First-principles data

| compound | space group | experiment | method | atomic volume [Å^3/atom] |
|---|---|---|---|---|
| CoOsF6 | R-3, no. 148 | - | CHGNet 0.3.0 (machine-learned potential) | 14 |
| TaTiCo3Ru3 | Pm | - | r2SCAN | 13 |
| TiNbGe | I4/mmm, no. 139 | - | r2SCAN | 17 |
| Pb2Mg2As2O8ClF | C2 | - | r2SCAN | 14 |
| SnSiS2Te2 | P21 | - | LDA | 29 |
| Ta2O5 | Pbam, no. 55 | Ta2O5 (Pmmm): volume = 12.73 Å³/atom (diffraction) | MACE-MPA-0 (machine-learned potential) | 17 |
| Ba3P2O2Se6 | P-3m1 | - | vdW-DF-C09 | 27 |
| MgLaSn | I4/mmm, no. 139 | - | PET-OMat-S (machine-learned potential) | 29 |
| Ti2VMo2 | R-3m, no. 166 | - | PBEsol | 15 |
| PtSTe | Cm, no. 8 | - | LDA | 22 |
| NbW5Ga2 | P-4m2 | - | r2SCAN | 16 |
| tetragonal CrB | I41/amd | CrB (Cmcm): volume = 8.55 Å³/atom (diffraction) | PBEsol | 8 |